Within HSE06, MgCdHg2Se4 (P3m1) (-2% biaxial strain in the (0001) plane) is found to have a computed band gap of 0.55 eV. Within WC+SOC, CdGa2O4 spinel (under 4 GPa) is found to have a computed band gap of 1.80 eV. In the lab, CdGa2O4 (Fd-3m) at ambient pressure shows a band gap of 3.5 eV (powder, diffuse reflectance). Within optPBE-vdW, Mo2Ga2C (P6_3/mmc) (uniaxially strained by +0.8% along [0001]) is found to have a computed band gap of 0.00 eV. In the lab, unstrained Mo2Ga2C (P63/mmc) shows a band gap of 0 eV (metallic, no gap). Within r2SCAN, Magnéli phase V8O15 (uniaxially strained by +0.75% along [010]) is found to have a computed band gap of 0.00 eV. Ti3Ru2Fe (P4/mmm) (at 3 GPa) was studied in MS2, where its computed band gap equals 0.00 eV. Sc3InO6 (R3) (at the lattice parameters of Sc3VO6) was studied in GW (G0W0@r2SCAN), where its computed band gap equals 6.21 eV. Within r2SCAN, Pt3Ni5 (I-4m2) is found to have a computed band gap of 0.00 eV. Within r2SCAN+D3(BJ), C12H14N2O2Se4 (P2_1/c) (at the lattice parameters of C12H14N2O2S4) is found to have a computed band gap of 1.01 eV. TaSiCSn (Pmm2) was studied in r2SCAN, where its computed band gap equals 0.00 eV. Within evGW0@PBEsol, Pb3CdSe4 (Amm2) (under 3 GPa) is found to have a computed band gap of 0.62 eV. Within SG4, Sc4CoNi3Ga8 (Cm) is found to have a computed band gap of 0.00 eV. Within PBEsol+DMFT, Pb2VMo2Se10 (P-3m1) is found to have a computed band gap of 0.00 eV. V4InAlC2 (P-6m2) (under 9 GPa) was studied in WC, where its computed band gap equals 0.00 eV. Within HSE06, V2Re2S3Te5 (P3m1) is found to have a computed band gap of 0.00 eV. Within PBEsol0, PbHg2ZnSe4 (R3m) is found to have a computed band gap of 1.42 eV. Within optB88-vdW, Pb3WO6 (Fm-3m) (under 3 GPa) is found to have a computed band gap of 0.17 eV. SnGe3C6 (Imm2) was studied in HSE06, where its computed band gap equals 0.00 eV. InGa3BP5 (R3m) was studied in HSE06, where its computed band gap equals 0.99 eV. Within B1WC, HfO2 (Pca2_1) (uniaxially strained by -2.25% along [001]) is found to have a computed band gap of 5.86 eV. In experiments on unstrained HfO2 (monoclinic, P21/c), the band gap is 5.7 eV. C2N2Se (Pbca) was studied in HSE06+D3(BJ), where its computed band gap equals 4.65 eV. Within optB88-vdW, MgSn2As2 (Cmc2_1) is found to have a computed band gap of 0.00 eV. Within rVV10, Zr2SSe3 (Cm) (remark: doubtful: it relaxed to a cell whose proportions differ from the given one's by over 8%) is found to have a computed band gap of 0.00 eV. Ca2CdPt4Ge3 (P-4m2) was studied in revTPSS, where its computed band gap equals 0.00 eV. Within HSE06, AgRa2ReO6 (Fm-3m) is found to have a computed band gap of 2.36 eV.